Task: estimate the HSE06@PBE result for SrLaGaO4 in I4mm (+0.75% isotropic strain within the (110) plane).
Answer: theoretical band-gap energy 5.24 eV

Q: What does GGA-PBE give for ZrN in P63/mmc (remark: doubtful)?
A: The average electron speed at the Fermi level is 4.572 10⁵ m/s.

Q: What does GGA-PBE give for KScSTe in R3m (-0.75% uniaxial strain along [11-20])?
A: The strain energy per atom is 0.329 meV/atom and the uniaxial normal stress (compression negative) is -0.469 GPa.

Q: What does RPBE give for a free-standing 2D crystal of ordered MoSe0.5Te1.5 (uniaxial strain εyy = +1%, y in-plane and ⊥ shortest lattice vector) (remark: doubtful)?
A: The VBM depth below vacuum is 4.74 eV.

Q: What does GGA-PBE give for NiMn in P4/mmm (uniaxial [001] strain of +1.5%)?
A: The theoretical band-gap energy is 0.00 eV.
Experiment gives unstrained NiMn (L1_0, P4/mmm) a band gap of 0 eV (a metal, no gap).

Q: What does PET-OMat-S (machine-learned potential) give for HfVSiGe in Pmm2?
A: The formation energy per atom is -0.26 eV/atom.

Task: estimate the r²SCAN result for TaNbO5 in Cm.
Answer: average volume per atom 13.9 A^3/atom

Task: estimate the GGA-PBE result for MoCoCu2 in Amm2 (+1% uniaxial strain along [100]).
Answer: total magnetic moment per atom 0.11 Bohr magnetons per atom

Task: estimate the GGA-PBE result for W2MoGeSi5 in Cm (uniaxial [001] strain of +1.5%).
Answer: near-Fermi-level density of states (DOS, window half-width ≈ 0.2 eV) 0.116 states/eV per atom, strain energy per atom 3.242 meV/atom and uniaxial normal stress (compression negative) 4.991 GPa

Task: estimate the GGA-PBEsol result for GaAlPAs in Pmm2 (+0.5% isotropic strain within the (001) plane).
Answer: average volume per atom 21.6 A^3/atom

Q: What does GGA-PBEsol give for θ-Al2O3 in C2/m?
A: The theoretical smallest direct gap is 4.827 eV.
In the lab, Al2O3 (hR10, R-3c) shows a band gap of 8.7 eV (ceramic, >99% purity).

Q: What does GGA-PBEsol give for NaNbO3 in R3c?
A: The average volume per atom is 12.1 A^3/atom.
As measured, it has a volume of 11.93 Å³/atom (84 K, diffraction).

Task: estimate the PBEsol+SOC result for PbGe3 in P3m1.
Answer: near-Fermi-level density of states (DOS, window half-width ≈ 0.2 eV) 0.182 states/eV per atom and average electron speed at the Fermi level 4.410 10⁵ m/s

Q: What does WC give for VTaO4 in Cmmm?
A: The near-Fermi-level density of states (DOS, window half-width ≈ 0.2 eV) is 0.536 states/eV per atom, the spin polarisation near the Fermi level is 88.35 % and the highest spin magnetic moment among all atomic sites is 1.541 μ_B.

Q: What does r²SCAN give for Ru3PtNi8 in C2/m (remark: doubtful: it includes the strain energy of another functional's geometry)?
A: The formation energy per atom is 0.19 eV/atom.

Task: estimate the DFT-LDA result for Sc6InAlN8 in P-42m (remark: doubtful: it includes the strain energy of another functional's geometry).
Answer: formation energy per atom -1.71 eV/atom

Task: estimate the GGA-PBE result for ZrHf2N4 in Pm.
Answer: mean distance d_avg of the 4 nearest atoms from the Hf site 2.075 angstrom

Q: What does GGA-PBEsol give for AgInCuSn in Pm?
A: The unit cell dimension a is 5.441 angstrom, the b-axis lattice constant is 4.196 angstrom, the unit-cell parameter c is 6.696 angstrom, the crystal density is 8.800 g/cm^3, the average nearest-neighbor distance is 2.697 angstrom and the angle between the a and c axes of the conventional cell is 91.07 °.

Task: estimate the GGA-PBEsol result for La2Pd2Cd in P4/mbm (remark: doubtful).
Answer: near-Fermi-level density of states (DOS, window half-width ≈ 0.2 eV) 0.703 states/eV per atom

Task: estimate the GGA-PBEsol result for MnCo in P-6m2.
Answer: crystal density 9.429 g/cm^3, average nearest-neighbor distance 2.404 angstrom, unit cell dimension a 2.437 angstrom, unit-cell parameter c 3.899 angstrom and mean distance d_avg of the 6 nearest atoms from the Mn site 2.404 angstrom

Task: estimate the WC result for wüstite (FeO) (+2.4% isotropic strain within the (111) plane).
Answer: average volume per atom 9.7 A^3/atom
Experiment gives unstrained FeO (Fm-3m) a volume of 10.12 Å³/atom (298 K, diffraction).

Q: What does PET-MAD-S 1.6 (machine-learned potential) give for Ga7Te10 in R32 (-1% isotropic strain within the (0001) plane)?
A: The average volume per atom is 31.8 A^3/atom.
In experiments on unstrained Ga7Te10 (R32), the volume is 31.10 Å³/atom (diffraction).

Q: What does DFT-LDA give for Na2NCl in P-6m2?
A: The average volume per atom is 17.5 A^3/atom.

Task: estimate the PBE+D3(BJ) result for MgCu3S4 in P4mm (at 4 GPa).
Answer: theoretical band-gap energy 0.00 eV